{"formula": "ordered Zr0.125Ti0.875N", "sg": "Fm-3m", "xc": "DFT (r2SCAN)", "bulk modulus [GPa]": 290}
{"formula": "In4Ge2O8(OH)F3", "sg": "Pc", "xc": "DFT (r2SCAN)", "self-trapped hole (STH) binding energy [eV]": 0.911, "self-trapped hole level depth [eV]": 2.24}
{"formula": "magnesium tin nitride", "sg": "Pna2_1", "case": "(120)-oriented surface", "xc": "r2SCAN+rVV10", "surface energy [J/m^2]": 1.9}
{"formula": "Cu8In7RhSe8S8", "sg": "C2", "case": "(22-1)-oriented surface", "xc": "DFT (r2SCAN)", "surface energy [J/m^2]": 0.5}
{"formula": "VFeCo4Ga2", "sg": "P4/mmm", "xc": "DFT (r2SCAN)", "mean atomic volume [A^3/atom]": 12}
{"formula": "Fe13Ge3", "sg": "Pm-3m", "xc": "DFT (r2SCAN)", "theoretical band gap [eV]": 0.0}
{"formula": "NaGdCu2P2", "sg": "P-3m1", "xc": "DFT (r2SCAN)", "remark": "the magnetic order is undecided", "largest site-resolved magnetic moment [μB]": 7.02, "spontaneous magnetization [T]": 0.76, "magnitude of the spin polarisation of the Fermi-level density of states [%]": 32, "energy by which FM order is favored over the best competing order [meV per magnetic atom]": 0.0}
{"formula": "AgCu7P8N16", "sg": "I-4", "xc": "B3LYP", "D_calc [g cm⁻³]": 5.26, "signed distance to the hull of all other phases (positive above) [meV per atom]": 63}
{"formula": "chalcopyrite BeSiAs2", "xc": "DFT (r2SCAN)", "ε∞ (r2SCAN)": 9.62}
{"formula": "SrAg3As2", "sg": "C2/m", "xc": "r2SCAN+rVV10", "E_f [eV atom⁻¹]": -0.4}
{"formula": "PtCdAl2", "sg": "Cmcm", "case": "(010)-oriented surface", "xc": "DFT (r2SCAN)", "work function [eV]": 3.7}
{"formula": "NiTe7Se8O32", "sg": "P1", "xc": "DFT (r2SCAN)", "remark": "the magnetic order is undecided", "largest site-resolved magnetic moment [μB]": 1.65, "spontaneous magnetization [T]": 0.03, "energy by which FM order is favored over the best competing order [meV per magnetic atom]": 0.0}
{"formula": "rhombohedral dibismuth triselenide", "sg": "R-3m", "case": "(0001)-oriented surface", "xc": "r2SCAN+rVV10", "ionization potential (semilocal DFT) [eV]": 5.73, "electron affinity χ from a semilocal functional [eV]": 5.11}
{"formula": "Ba2Ta5O9", "sg": "P4/mmm", "xc": "DFT (r2SCAN)", "bulk modulus [GPa]": 207}
{"formula": "Cu2CdSiTe3Se", "sg": "Cm", "case": "(010)-oriented surface", "xc": "the study of adsorption in HSE06+D4 (starting from r2SCAN+rVV10's structures)", "remark": "at this coverage", "energy of adsorption of hydrogen from D4-corrected HSE06 [eV]": 0.53}
{"formula": "TiV2B", "sg": "Cmcm", "case": "no spin", "xc": "DFT (r2SCAN)", "theoretical band gap [eV]": 0.0}
{"formula": "Ca2TiO4", "sg": "I4/mmm", "case": "(110) surface", "xc": "DFT (r2SCAN)", "E_vac − E_VBM [eV]": 6.0}
{"formula": "Co4ZnSi3", "sg": "R3", "xc": "DFT (r2SCAN)", "E_f [eV atom⁻¹]": -0.3}
{"formula": "Zr2CoCuSn2", "sg": "I-42d", "case": "(101)-oriented surface, NSP calculation", "xc": "DFT (r2SCAN)", "surface energy [J/m^2]": 1.9}
{"formula": "V6AuSi", "sg": "Pm-3", "xc": "r2SCAN+rVV10", "D_calc [g cm⁻³]": 8.19, "signed distance to the hull of all other phases (positive above) [meV per atom]": 29, "crystal binding energy relative to isolated atoms [eV atom⁻¹]": 5.07, "D(EF) [per eV per atom]": 0.85}
{"formula": "ZrMnFe", "sg": "Cmcm", "xc": "DFT (r2SCAN)", "mean atomic volume [A^3/atom]": 16}
{"formula": "ordered CuTe0.25S0.75", "sg": "Pmn2_1", "case": "Va_{S}⁰", "xc": "DFT (r2SCAN)", "net moment change per monovacancy (ΔM_vac) [μB]": 0.00}
{"formula": "Ba2LuAuO4", "sg": "P4/mmm", "xc": "hybrid DFT (HSE06)", "theoretical lowest direct bandgap [eV]": 3.04, "theoretical band gap including spin-orbit coupling [eV]": 2.66}
{"formula": "Zr3Cu4Ge4", "sg": "Immm", "xc": "DFT (PBEsol)", "D_calc [g cm⁻³]": 8.03, "signed distance to the hull of all other phases (positive above) [meV per atom]": 19, "D(EF) [per eV per atom]": 0.46}
{"formula": "GdNi3", "sg": "R-3m", "xc": "DFT (r2SCAN)", "bulk modulus [GPa]": 139}
{"formula": "Y4HfN5", "sg": "R-3m", "case": "(10-17) surface", "xc": "DFT (r2SCAN)", "surface energy [J/m^2]": 1.5}
{"formula": "Ca3Mg2Cu2P4", "sg": "P-3m1", "xc": "HSE06 with spin-orbit coupling", "theoretical band gap [eV]": 0.9}
{"formula": "cubic lead(II) titanate", "sg": "Pm-3m", "xc": "a search for surface states (r2SCAN)", "remark": "may differ on a face or cut of like energy; the crystal distorts in a learned potential", "theoretical extent of unoccupied surface states into the band gap [eV]": 0.00, "theoretical extension of filled surface states into the gap from the valence band edge [eV]": 0.00, "theoretical total in-gap energy width of surface states [eV]": 0.00}
{"formula": "NbB", "sg": "Fm-3m", "xc": "DFT (r2SCAN)", "mean atomic volume [A^3/atom]": 12, "lab value": "NbB (Cmcm): volume 11.39 Å³/atom (diffraction)"}
{"formula": "ordered CaSe0.5S0.5", "sg": "R-3m", "xc": "r2SCAN+rVV10", "net magnetic moment μ [μB per atom]": 0.0}
{"formula": "La2O2(CO3)", "sg": "Ama2", "xc": "DFT (r2SCAN)", "mean atomic volume [A^3/atom]": 14}
{"formula": "CaBiCrO5", "sg": "Pbca", "xc": "DFT (r2SCAN)", "bulk modulus [GPa]": 72}